Calculated properties

Within revPBE, rock-salt titanium carbide in Fm-3m is found to have a unit cell dimension a of 4.352 angstrom. Experiment gives TiC (Fm-3m) a = 4.322 Å (298 K, powder XRD).
Within r2SCAN meta-GGA, Cu in Fm-3m is found to have a unit cell dimension a of 3.577 angstrom. In the lab, it shows a = 3.615 Å (fcc, precise measurement).
Within BEEF-vdW, AlCl3 in C2/m is found to have a unit cell dimension a of 6.039 angstrom, a unit-cell parameter b of 10.452 angstrom, a c of 6.422 angstrom and a lattice parameter β of 108.01 degrees. Measurements on it find a = 5.914, b = 10.234, c = 6.148 Å (diffraction structure refinement, on the paper's own axes).
D022 vanadium trialuminide was studied in DFT (PBE), where its unit cell dimension a equals 3.768 angstrom and its c equals 8.312 angstrom. Measurements on it find a = 3.78, c = 8.321 Å (D022).
hcp Hf in P63/mmc was studied in HSEsol, where its unit cell dimension a equals 3.189 angstrom and its c equals 5.024 angstrom. As measured, it has a = 3.2, c = 5.06 Å (hcp, 293 K).
alpha-potassium lutetium tungstate was studied in vdW-DF3-opt2, where its unit cell dimension a equals 10.635 angstrom, its unit-cell parameter b equals 10.260 angstrom, its c equals 7.476 angstrom and its lattice parameter β equals 130.77 degrees. Measurements on it find a = 10.576, b = 10.214, c = 7.487 Å (single crystal, single-crystal X-ray diffraction, on the paper's own axes).
Within r2SCAN meta-GGA, CsCuS6 in P-1 is found to have a unit cell dimension a of 7.290 angstrom, a unit-cell parameter b of 10.855 angstrom, a c of 11.259 angstrom, a unit-cell parameter α of 74.38 degrees, a lattice parameter β of 84.86 degrees and a unit-cell parameter γ of 77.95 degrees.
iodine monochloride (ICl) in P21/c was studied in PBE0 (remark: it relaxed far from the starting structure), where its unit cell dimension a equals 13.282 angstrom, its unit-cell parameter b equals 5.028 angstrom, its c equals 11.838 angstrom and its lattice parameter β equals 112.65 degrees.
Within revPBE, Na3Li(SO4)2·6H2O in R3c is found to have a unit cell dimension a of 8.739 angstrom and a c of 31.452 angstrom. In the lab, Na3Li(SO4)2·6H2O (R3c) shows a = 8.44, c = 30.19 Å.
Within revPBE, Ag5IO6 in R-3c is found to have a unit cell dimension a of 6.106 angstrom and a c of 33.163 angstrom. In experiments on it, a = 5.937, c = 32.147 Å (diffraction).
Within HSEsol, rock-salt hafnium nitride is found to have a unit cell dimension a of 4.491 angstrom. When HfN (Fm-3m) is measured, a = 4.525 Å.
Within DFT (PBE), Li2MoO3(TeO3) in P21/c is found to have a unit cell dimension a of 5.415 angstrom, a unit-cell parameter b of 13.397 angstrom, a c of 8.532 angstrom and a lattice parameter β of 124.63 degrees.
Within PBE+D3, ZnIn2Te4 in I-4 is found to have a unit cell dimension a of 6.113 angstrom and a c of 12.331 angstrom. Experiment gives ZnIn2Te4 (I-4) a = 6.11, c = 12.22 Å.
scheelite-type CaMoO4 in I41/a was studied in HSE06 hybrid DFT, where its unit cell dimension a equals 5.238 angstrom and its c equals 11.455 angstrom. In experiments on it, a = 5.226, c = 11.43 Å (scheelite, 298 K, X-ray diffraction).
Within DFT (PBEsol), YbCd6 in I23 is found to have a unit cell dimension a of 15.416 angstrom. As measured, YbCd6 (I23) has a = 15.638 Å (diffraction).
Within r2SCAN meta-GGA, Li2In2GeS6 in Cc is found to have a unit cell dimension a of 12.305 angstrom, a c of 12.253 angstrom and a lattice parameter β of 110.09 degrees. Measurements on it find a = 12.165, b = 7.084, c = 12.131 Å (single crystal, 296 K, single-crystal diffraction, on the paper's own axes).
hcp chromium monohydride was studied in r²SCAN+rVV10, where its unit cell dimension a equals 2.799 angstrom and its c equals 4.514 angstrom. When it is measured, a = 2.727 Å (hcp).
rutile zinc fluoride in P42/mnm was studied in HSE06 hybrid DFT, where its unit cell dimension a equals 4.748 angstrom and its c equals 3.144 angstrom. Experimentally, it has a = 4.711, c = 3.132 Å (rutile).
vysotskite (PdS) in P42/m was studied in revPBE+D3, where its unit cell dimension a equals 6.392 angstrom and its c equals 6.576 angstrom. In experiments on it, a = 6.43, c = 6.63 Å (tetragonal).
GdN in Fm-3m was studied in HSE06 hybrid DFT, where its unit cell dimension a equals 4.977 angstrom. As measured, it has a = 4.999 Å.
NaBa2Cu3S5 in C2/m was studied in BLYP, where its unit cell dimension a equals 16.952 angstrom, its unit-cell parameter b equals 5.730 angstrom, its c equals 10.631 angstrom and its lattice parameter β equals 98.47 degrees.
Within revPBE+D3, Sr2SnS3F2 in Pnma is found to have a unit cell dimension a of 5.912 angstrom, a unit-cell parameter b of 19.016 angstrom and a c of 5.887 angstrom. In experiments on it, a = 5.936, b = 18.842, c = 5.949 Å (diffraction, on the paper's own axes).
Within DFT-LDA, holmium nitride (HoN) in Fm-3m is found to have a unit cell dimension a of 4.778 angstrom. In the lab, HoN (Fm-3m) shows a = 4.874 Å (diffraction).
α-PbAlO(BO3) was studied in PBE0, where its unit cell dimension a equals 7.121 angstrom, its unit-cell parameter b equals 5.747 angstrom and its c equals 7.990 angstrom. When it is measured, a = 6.921, b = 5.713, c = 8.021 Å (diffraction, on the paper's own axes).